{"formula": "Ca1 I6 La1 Na1", "sg": "P312", "xc": "DFT (PBEsol)", "V/N [Å3/atom]": 40.9}
{"formula": "Ge1 Mn1 S2", "sg": "C2/m", "case": "biaxially strained by -1% in the (001) plane", "xc": "r2SCAN meta-GGA", "maximum local spin moment [Bohr magnetons]": 4.350}
{"formula": "corundum-type Ga2O3", "case": "shear strain of +1.5% between the [0001] and [1-100] directions", "xc": "PBE+D3(BJ)", "calculated minimum direct band gap [eV]": 2.925, "experiment": "unstrained Ga2O3 (α (corundum), R-3c): smallest direct gap 5.3 eV"}
{"formula": "thortveitite-type Mn2P2O7", "case": "3 GPa", "xc": "DFT (PBE)", "V/N [Å3/atom]": 11.5, "experiment": "Mn2P2O7 (C2/m) at ambient pressure: volume 11.45 Å³/atom (diffraction)"}
{"formula": "Re1 S1 Se1", "case": "sheet", "xc": "DFT-LDA", "remark": "without LO-TO splitting", "highest Γ-point phonon frequency [cm-1]": 388}
{"formula": "tetragonal NbRu", "case": "under uniaxial strain of -1% in the [110] direction", "xc": "r2SCAN meta-GGA", "DOS within ~0.2 eV of EF [states/eV per atom]": 1.061, "mean Fermi velocity ⟨vF⟩ [10⁵ m/s]": 5.008}
{"formula": "Pt1 S2 Se2 Zr1", "case": "sheet", "xc": "r2SCAN meta-GGA", "remark": "doubtful", "CBM depth below vacuum [eV]": 5.28}
{"formula": "ScBi2AlO6", "sg": "R3", "xc": "MACE-MPA-0 (machine-learned potential)", "remark": "doubtful: it relaxed to a cell whose proportions differ from the given one's by over 8%", "bulk elastic modulus [GPa]": 24}
{"formula": "O2 Si1", "sg": "C2/c", "case": "biaxially strained by -0.8% in the (010) plane", "xc": "AM05", "remark": "doubtful", "directionally averaged hole effective mass (harmonic mean) [mₑ]": 2.232}
{"formula": "ordered W0.5Mo0.5Te2", "case": "sheet", "xc": "HSE06 hybrid DFT", "calculated minimum direct band gap [eV]": 1.624}
{"formula": "I6 Pt1 Rb1 Tl1", "sg": "F-43m", "xc": "DFT (PBEsol)", "lowest optical phonon frequency at Γ (imaginary shown as negative) [cm-1]": -35.54}
{"formula": "B1 Ga1 P2", "sg": "R3m", "case": "4.5 GPa", "xc": "PET-OMAD-S (machine-learned potential)", "V/N [Å3/atom]": 15.0}